{"compound": "NiIn2", "space_group": "Fm-3m", "method": "GGA-PBEsol", "formation energy [eV per atom]": -0.2}
{"compound": "ZnS (zinc sulphide)", "space_group": "P3m1", "system": "+2% (11-20) biaxial strain, out-of-plane dimension fixed", "method": "r²SCAN", "energy relative to the unstrained cell [meV/atom]": 8.641, "mean in-plane stress, positive in tension [GPa]": 3.397}
{"compound": "HfGaZn", "space_group": "Imma", "method": "r²SCAN", "phonon-limited resistivity at 300 K [μΩ cm]": 23}
{"compound": "β-zirconium monosilicide", "space_group": "Cmcm", "system": "+2% equibiaxial strain in (010)", "method": "r²SCAN", "remark": "doubtful", "mean Fermi velocity [10⁵ m/s]": 4.348}
{"compound": "CrTiSi3C5", "space_group": "P3m1", "system": "-1% biaxial strain in the (0001) plane", "method": "r2SCAN+SOC", "magnetic moment [μB per atom]": 0.2}
{"compound": "HfMo2CN2", "space_group": "I4mm", "method": "r2SCAN+D3(BJ)+SOC", "density of states within about 0.2 eV of the Fermi level [states/eV per atom]": 0.324}
{"compound": "Cs4Pt2S2TeSe", "space_group": "Cm", "method": "revPBE0+SOC", "calculated band gap [eV]": 2.8}
{"compound": "BaAgBiSe3", "space_group": "P21/m", "method": "LDA", "remark": "doubtful: it includes the strain energy of another functional's geometry", "formation energy [eV per atom]": -0.9}
{"compound": "L10 NiFe", "space_group": "P4/mmm", "system": "+3% uniaxial deformation along [100]", "method": "GGA-PBEsol", "density of states within about 0.2 eV of the Fermi level [states/eV per atom]": 0.653, "mean Fermi velocity [10⁵ m/s]": 4.370, "spin polarisation near the Fermi level [%]": -43.07, "largest spin moment on one atom [μB]": 2.635, "uniaxial stress, positive in tension [GPa]": 8.528, "lab value": "unstrained Fe0.5Ni0.5 (alloy, Fm-3m): ordered moment = 2.6 μB (for Fe, neutron diffraction and magnetometry)"}
{"compound": "epsilon-titanium monoxide", "system": "-0.8% equibiaxial strain in (10-10)", "method": "GGA-PBEsol", "volume [Å³ per atom]": 10, "lab value": "unstrained TiO (Fm-3m): volume = 9.89 Å³/atom (diffraction)"}
{"compound": "Pt7Cu", "space_group": "Fm-3m", "method": "r²SCAN", "lattice constant a [Å]": 7.807, "density [g/cm³]": 19.95, "mean distance to the nearest neighbour [Å]": 2.760, "lab value": "a = 7.789 Å (kitagohaite, Ca7Ge type, powder XRD), density = 19.958 g/cm³ (kitagohaite, Ca7Ge type, calculated from X-ray cell)"}
{"compound": "SiGe", "space_group": "P3m1", "method": "GFN1-xTB (tight binding)", "volume [Å³ per atom]": 23}
{"compound": "Cu2GaBSe4", "space_group": "I-4", "method": "r²SCAN", "volume [Å³ per atom]": 19}
{"compound": "PtNO2F6", "space_group": "Cmmm", "method": "HSE06+D3(BJ)", "remark": "doubtful: it relaxed to a cell whose proportions differ from the given one's by over 8%", "volume [Å³ per atom]": 14}
{"compound": "Al3GaS2Te4", "space_group": "P1", "method": "GGA-PBEsol", "formation energy [eV per atom]": -0.5}
{"compound": "K2Li2TiTe4", "space_group": "C222", "method": "HSE06", "calculated band gap [eV]": 1.9}
{"compound": "9R-BaRuO3", "space_group": "R-3m", "system": "+3.6% shear strain between [1-100] and [11-20]", "method": "r²SCAN", "density of states within about 0.4 eV of the Fermi level [states/eV per atom]": 0.587, "energy relative to the unstrained cell [meV/atom]": 3.039, "shear stress [GPa]": 1.929}
{"compound": "LiAuMoO4", "space_group": "I-4", "method": "GGA-PBEsol", "remark": "without LO-TO splitting", "highest zone-center phonon [cm⁻¹]": 847}
{"compound": "RbKCdS2", "space_group": "I-4m2", "method": "r²SCAN", "volume [Å³ per atom]": 31}
{"compound": "LuScTa2O8", "space_group": "I-4m2", "method": "LDA", "hole mass (harmonic mean over directions) [m_e]": 1.441}
{"compound": "Zn2PtAg", "space_group": "P4/mmm", "method": "HSE06", "remark": "without LO-TO splitting", "highest zone-center phonon [cm⁻¹]": 190}
{"compound": "HgCN2 (mercury(II) cyanamide)", "space_group": "P2_1/c", "system": "-1.2% uniaxial deformation along [001]", "method": "r2SCAN+rVV10", "volume [Å³ per atom]": 15, "lab value": "unstrained HgCN2 (P21/c): volume = 15.25 Å³/atom (diffraction)"}
{"compound": "MgCdSi2P4", "space_group": "I-4", "system": "-1.2% equibiaxial strain in (001)", "method": "GGA-PBEsol", "energy relative to the unstrained cell [meV/atom]": 1.738, "mean in-plane stress, positive in tension [GPa]": -1.132}
{"compound": "MgScAlO4", "space_group": "Imma", "method": "r2SCAN+D3(BJ)", "formation energy [eV per atom]": -3.4}
{"compound": "zinc-blende mercury selenide", "system": "-1% equibiaxial strain in (111)", "method": "HSE06", "volume [Å³ per atom]": 29, "lab value": "unstrained HgSe (F-43m): volume = 28.15 Å³/atom (diffraction)"}
{"compound": "RbNiPF6", "space_group": "P3", "method": "r2SCAN+rVV10", "volume [Å³ per atom]": 16}
{"compound": "Nb9Fe2Ru", "space_group": "C2/m", "method": "HSE06", "volume [Å³ per atom]": 16}
{"compound": "AgCoZnGa", "space_group": "F-43m", "system": "on the lattice of IrCoZnGa", "method": "r²SCAN", "mean distance to the nearest neighbour [Å]": 2.544, "mean distance from the Ag site to its 8 nearest neighbours [Å]": 2.544}
{"compound": "Ti2WAl", "space_group": "P4/mmm", "method": "PET-OMAD-S (machine-learned potential)", "remark": "without LO-TO splitting", "highest zone-center phonon [cm⁻¹]": 312}
{"compound": "MgZn4Se5", "space_group": "R3m", "method": "r2SCAN+D4", "volume [Å³ per atom]": 23}
{"compound": "ScFClI", "space_group": "R3m", "method": "SevenNet-l3i5+D3(BJ) (machine-learned potential)", "elastic constant C44 [GPa]": 4.63, "Poisson's ratio (Hill average)": 0.365}
{"compound": "TaZrMo4", "space_group": "F-43m", "method": "MACE-MPA-0 (machine-learned potential)", "volume [Å³ per atom]": 18}